Calculated properties

[r²SCAN+rVV10] Sc10 Se19 [No. 86]: cell volume per atom = 20.4 A^3/atom
[r²SCAN+U] Ni5HfO4(BO3)2 [Pbam]: cell volume per atom = 9.9 A^3/atom; vs experiment: Ni5HfO4(BO3)2 (Pnma): volume 9.78 Å³/atom (diffraction)